Computed values

[rev-vdW-DF2] PtPd2Li3 (P-6m2): volume = 13.8 Å³/atom
[DFT (PBEsol)] Pd2Tc (Immm): volume = 14.2 Å³/atom
[DFT-LDA] Zr2PCl2 (R-3m): volume = 20.3 Å³/atom
[r2SCAN+U] Cr5In3O12 (R3): volume = 11.2 Å³/atom
[r2SCAN+rVV10] ReBa3N3 (P6_3/m): volume = 23.4 Å³/atom
[r2SCAN meta-GGA] RhNaH3 (Pm-3m): volume = 8.6 Å³/atom
[r2SCAN meta-GGA] Fe2LaP2 (I4/mmm): volume = 16.9 Å³/atom
[r2SCAN meta-GGA] AuPtSc2 (P4/mmm): volume = 18.5 Å³/atom
[r2SCAN meta-GGA] AuCaLiK2 (P4/nmm): volume = 41.3 Å³/atom
[r2SCAN meta-GGA] MoTaS4 (P-6m2): volume = 19.7 Å³/atom
[r2SCAN meta-GGA] SrNi2P2 (I4/mmm): volume = 16.8 Å³/atom
[r2SCAN meta-GGA] Yb2Sn (P63/mmc): volume = 28.0 Å³/atom; vs experiment: volume 29.41 Å³/atom (diffraction)